Experimentally, V2O5 (Pmmn) has a smallest direct gap of 2.3 eV (powder, diffuse reflectance).
Q: What does DD-RSH-CAM give for α-V2O5 [Pmmn]?
A: The calculated smallest direct gap is 4.614 eV.

When unstrained SnSe (orthorhombic layered Pmcn, Pnma) is measured, the smallest direct gap is 1.05 eV (300 K, polarised white-light reflection/transmission).
Q: What does DD-RSH-CAM give for orthorhombic tin(II) selenide [Pnma, orthorhombic] (+2.4% [100]/[010] shear strain)?
A: The calculated smallest direct gap is 1.222 eV and the median energy of the optical transitions is 3.217 eV.

Q: What does HSE06 hybrid DFT give for PbPtO₃ [Cmcm] (in the unit cell of BaPtO₃)?
A: The calculated smallest direct gap is 1.587 eV.

As measured, unstrained TiO2 (anatase, I41/amd) has a smallest direct gap of 3.98 eV (experiment quoted from earlier work).
Task: estimate the B3LYP result for anatase titania (-1% (001) biaxial strain).
Answer: calculated smallest direct gap 4.412 eV

Measurements on CuAlO2 (delafossite 3R, R-3m) find a hole mass of 0.9 m_e (single crystal, in the basal plane, 300 K, ARPES).
Task: estimate the HSE06 hybrid DFT result for 2H delafossite copper(I) aluminate.
Answer: calculated smallest direct gap 3.980 eV and hole mass (harmonic mean over directions) 3.215 m_e

Q: What does DD-PBE0 give for triclinic NbV$_{3}$O$_{10}$ [P1, triclinic]?
A: The calculated smallest direct gap is 2.950 eV.

Q: What does HSE06+D3(BJ) give for C2H16Ga9N [P21]?
A: The calculated smallest direct gap is 2.437 eV.

Q: What does LAK give for dolomite-type MgCdC$_{2}$O$_{6}$ [R$\bar{3}$, rhombohedral]?
A: The calculated smallest direct gap is 5.368 eV.